DFT results

Mn2FeGa in F-43m
functional: DFT (PBEsol)
remark: doubtful
net magnetization: 0.27 μB/atom
lab value: Mn2FeGa (tetragonal Heusler (D0_22-type), I4/mmm): saturation moment per atom 0.1775 μB (5 K, magnetometry)

Rb2VCl3F in Immm, [001] axis strained uniaxially by +0.8%
functional: mBEEF
remark: not the ground state
net magnetization: 0.43 μB/atom

HfMo4Se10 in P-3m1, lattice fixed to that of HfSn4Se10
functional: optB88-vdW
net magnetization: 0.00 μB/atom

Mn2FeAl3 in P4/mmm, strained +2.25% in shear between [001] and [110]
functional: PBEsol+SOC
net magnetization: 0.69 μB/atom

Sr3FeCu2O6 in C2/m, lattice fixed to that of Ca3FeCu2O6
functional: r2SCAN meta-GGA
net magnetization: 0.29 μB/atom

MnPd2 in Immm
functional: OFR2
remark: not the ground state
net magnetization: 1.51 μB/atom

iron monoaluminide in Imma, under biaxial strain of +3% in the (001) plane, other dimensions fixed
functional: DFT (PBEsol)
net magnetization: 0.94 μB/atom

stannite copper manganese tin sulfide in I-42m, under biaxial strain of +1.5% in the (110) plane
functional: r²SCAN+rVV10
net magnetization: 0.62 μB/atom
lab value: unstrained Cu2MnSnS4 (I-42m): saturation moment per atom 0.5875 μB (in a saturating field, 1.4 K, vibrating-sample magnetometry)

NiGaP in F-43m, lattice fixed to that of NiAlP
functional: DFT-LDA
net magnetization: 0.00 μB/atom

Fe6Co2NiSi3 in Imm2
functional: DFT (PBEsol)
net magnetization: 1.23 μB/atom

Mn2CoSn in F-43m, +2.4% [111] uniaxial strain, lateral dimensions fixed
functional: r2SCAN meta-GGA
net magnetization: 2.25 μB/atom
lab value: unstrained Mn2CoSn (F-43m): saturation moment per atom 0.745 μB (polycrystal, 5 K, SQUID)

IrNi in P4/mmm, on the lattice of IrRh
functional: r2SCAN meta-GGA
net magnetization: 0.91 μB/atom

FeGa2Te4 in P-42m
functional: WC
remark: not the ground state
net magnetization: 0.56 μB/atom

Cs2NiF5 in P4/mmm
functional: PBEsol+SOC
net magnetization: 0.00 μB/atom

Zr4CoAg in P4/mmm
functional: DFT (PBEsol)
net magnetization: 0.09 μB/atom

NbNiCo4 in F-43m
functional: LDA (VWN)
net magnetization: 0.65 μB/atom

SrGdZn2Ga2 in P-3m1
functional: HISS
net magnetization: 1.19 μB/atom

TiNiGe in P-6m2, lattice fixed to that of TiIrGe
functional: HSE06 hybrid DFT
remark: doubtful
net magnetization: 0.07 μB/atom

Sr2Cr2OS2F2 in I4/mmm, at 12 GPa
functional: r2SCAN meta-GGA
net magnetization: 0.86 μB/atom

Zr4FeNi in P4/mmm
functional: HSE06 hybrid DFT
net magnetization: 0.51 μB/atom

Cu7Co in Fm-3m, lattice fixed to that of Rh7Co
functional: DFT (PBEsol)
net magnetization: 0.16 μB/atom

Cu3Mn in R-3m
functional: HSE12s
remark: not the ground state
net magnetization: 1.16 μB/atom

TiOsCoGa in F-43m, on the lattice of TiFeCoGa
functional: DFT (PBEsol)
net magnetization: 0.00 μB/atom

Co2FeGa in P4/mmm, lattice fixed to that of Co2FeAl
functional: r2SCAN meta-GGA
net magnetization: 1.28 μB/atom
lab value: unstrained Co2FeGa (Fm-3m): saturation moment per atom 1.292 μB

FeCo2NiN in P4/mmm, on the lattice of FeCo2PdN
functional: PBEsol+SOC
net magnetization: 1.24 μB/atom

MgNbCuNi in F-43m, lattice fixed to that of MgNbIrNi
functional: LAK
net magnetization: 0.00 μB/atom

MgVO3 in Cmcm, [001] axis strained uniaxially by -3%
functional: SCAN+rVV10
net magnetization: 0.20 μB/atom

CaFeBiHfO6 in R3
functional: PBEsol+SOC
remark: not the ground state
net magnetization: 0.50 μB/atom

Ca3ZnV2O8 in R-3m
functional: SOGGA
net magnetization: 0.14 μB/atom

FeGa2Al6 in P-62m
functional: r2SCAN meta-GGA
net magnetization: 0.04 μB/atom

D03 Fe3Ga in Fm-3m, at 6 GPa
functional: rMS-RPBEl
net magnetization: 1.67 μB/atom

TiVS4 in P2/m
functional: HSE06+D3(BJ)
net magnetization: 0.17 μB/atom